Al$_2$Ga$_9$Mg$_3$ (No. 71) by r2SCAN -> ħω_p 6.72 eV, root-mean-square Fermi velocity 10.0 ×10⁵ m/s, interconnect figure of merit ρλ 11.7 ×10⁻¹⁶ Ω m², lowest plasma frequency ω$_p$ 5.61 eV, max. plasma freq. 7.44 eV, best-axis ρλ 9.87 ×10⁻¹⁶ Ω m²
C8H7BrN4 (Pca21) by r2SCAN+rVV10 -> energy separation between the two highest valence bands 0.00 eV
BaRe$_2$O$_8$·H$_2$O (No. 2) by r2SCAN+SOC -> valence-band spin splitting 0.00 meV, valence-band spin-splitting coefficient α 0.00 eV Å, spin splitting of the conduction band 0.00 meV, conduction band spin splitting parameter α$_c$ 0.00 eV Å
Pd$_5$Pt$_4$Rh (No. 12) by r2SCAN -> principal EFG component V$_{zz}$ at the Rh site -1.29 ×10²¹ V/m², (V$_{xx}$ − V$_{yy}$)/V$_{zz}$ at the Rh site 0.13
ClSeSrTl (No. 160) by HSE06 -> calculated band gap 3.2 eV
Y3RhGa3Si2 (P-62m) by r2SCAN -> Y 4d projected DOS at the Fermi level (states/eV per Y atom) 0.38, Rh 4d projected DOS at the Fermi level (states/eV per Rh atom) 0.19, Ga 4s projected DOS at the Fermi level (states/eV per Ga atom) 0.009, Ga 4p projected DOS at the Fermi level (states/eV per Ga atom) 0.12, Si 3p projected DOS at the Fermi level (states/eV per Si atom) 0.071
Al$_2$Ga (No. 62) by r2SCAN -> elastic constant C$_{44}$ 29.4 GPa, elastic constant C$_{55}$ 19.4 GPa, elastic constant C$_{66}$ 28.5 GPa
Ba$_2$K$_4$P$_4$Sn (No. 9) by HSE06 -> calculated band gap 1.5 eV
SrTeS3 (Pnma) by r2SCAN+rVV10 -> calculated minimum direct band gap with spin-orbit coupling 2.18 eV
YbCu3Mn4O12 (Im-3) by r2SCAN+U -> Mn quadrupolar coupling constant C$_Q$ (absolute value) 10.3 MHz, Mn NQR frequency ν$_{NQR}$ (highest line) 3.07 MHz, principal EFG component V$_{zz}$ at the O site -8.23 ×10²¹ V/m², (V$_{xx}$ − V$_{yy}$)/V$_{zz}$ at the O site 0.84, O quadrupolar coupling constant C$_Q$ (absolute value) 5.10 MHz, O NQR frequency ν$_{NQR}$ (highest line) 1.38 MHz
AsCs$_2$Pd (No. 63) by r2SCAN+rVV10 -> formation enthalpy -0.5 eV atom⁻¹
NbVIr2 (P4/mmm) by r2SCAN -> G 134 GPa, tensile modulus 346 GPa, Poisson's ratio 0.29, mass density 14.8 g cm⁻³, hydrostatic bulk modulus 281 GPa, universal anisotropy factor A$_U$ 0.48
SrRhN (P42/mmc) by r2SCAN -> real part of the dielectric function at 633 nm -1.7, imaginary part of the relative permittivity at 633 nm 3.8
CaSrZn$_2$ (No. 38) by r2SCAN -> volume 29 Å^3/atom
Cs$_3$MnS$_3$ (No. 64) by r2SCAN -> Θ$_{CW}$ -498 K
Pt$_9$RhV$_2$ (No. 123) by r2SCAN -> G 106 GPa, tensile modulus 279 GPa, Poisson's ratio 0.32, mass density 18.3 g cm⁻³, hydrostatic bulk modulus 253 GPa, universal anisotropy factor A$_U$ 0.29
Au$_4$Ca$_5$Ga (No. 123) by r2SCAN -> gold 5d occupation number per atom 9.8, centre of gravity of the occupied Au 5d states with respect to the Fermi energy -4.70 eV, gallium 4s occupation number per atom 1.6, centre of gravity of the occupied Ga 4s states with respect to the Fermi energy -5.71 eV, gallium 4p occupation number per atom 2.9, centre of gravity of the occupied Ga 4p states with respect to the Fermi energy -1.30 eV
NbO$_6$ScSr$_2$ (No. 12) by r2SCAN -> hole effective mass along b 1.7 m0, effective mass of holes in the c direction 1.7 m0, m$_h$* normal to the bc plane 7.1 m0
Cl$_6$Cs$_2$CuRu (No. 164) by r2SCAN+rVV10 -> magnetization 0.045 T, P(E$_F$) -100 %
Ag$_4$Ba$_7$Pt (No. 8) by r2SCAN -> average Bader volume of Ba 36.7 Å^3, average Bader volume of Pt 44.3 Å^3, average Bader volume of Ag 50.7 Å^3
Fr3CoH6 (Fm-3m) by r2SCAN -> electron density-of-states effective mass 1.2 m0, N$_c$ at 300 K 3.4e+19 cm^-3, ΔE to next CB 0.00 eV, hole effective mass 49 m0, m$_h$* (DOS) 43 m0, 300 K effective density of valence-band states N$_V$ 7.2e+21 cm^-3
Ba$_4$Bi$_3$KO (No. 140) by HSE06 -> calculated band gap 1.3 eV
InLa$_7$ (No. 225) by r2SCAN -> unscreened Drude plasma frequency ħω_p 3.05 eV, lowest plasmon excitation energy 9.64 eV, Q$_{LSP}$ (−ε′/ε″) at 633 nm 0.76, solar absorptance α$_s$ (opaque) 25 %, visible light transmittance of a 10 nm film 20 %, mean ε2 over 800–2500 nm (interband only, no Drude term) 72
Na3P (P63cm) by r2SCAN -> calculated direct gap E$_g$^dir 0.96 eV
CrO$_3$Pr (No. 62) by HSE06 (remark: 4f levels left out) -> calculated direct gap E$_g$^dir 4.44 eV [expt.: band gap = 3.2 eV (powder, diffuse reflectance)]
CoO$_8$V$_3$ (No. 1) by r2SCAN+U shifted to the HSE06 gap -> principal index of refraction at λ = 589 nm with vibration direction 42° from c 2.03, refractive index for 589 nm light polarised at an angle of 42° to the a-axis 2.07, refractive index n at 7° from [010] (λ = 589 nm) 2.10
K2InPuCl6 (P21/c) by r2SCAN+rVV10 -> magnetization 0.19 T
CaCoY (No. 12) by r2SCAN -> principal EFG component V$_{zz}$ at the Ca site -2.89 ×10²¹ V/m², (V$_{xx}$ − V$_{yy}$)/V$_{zz}$ at the Ca site 0.80, Ca quadrupolar coupling constant C$_Q$ (absolute value) 2.85 MHz, Ca NQR frequency ν$_{NQR}$ (highest line) 0.569 MHz, principal EFG component V$_{zz}$ at the Y site 3.30 ×10²¹ V/m², (V$_{xx}$ − V$_{yy}$)/V$_{zz}$ at the Y site 0.09
AuCuSn$_2$Y$_2$ (No. 6) by r2SCAN -> density of states at the Fermi energy 0.094 per eV per atom
CrTe$_8$Zr$_3$ (No. 166) by r2SCAN+rVV10 -> calculated E$_g$ (with SOC) 0.00 eV
CuFe$_3$Ni$_{12}$ (No. 123) by r2SCAN -> Bader partial charge averaged over Fe sites 0.52 e, Bader partial charge averaged over Ni sites -0.13 e, Bader partial charge averaged over Cu sites 0.03 e
La2YAg3 (P4/mmm) by r2SCAN -> hyperbolic bandwidth 0.00 eV, mean ε2 over 800–2500 nm (interband only, no Drude term) 27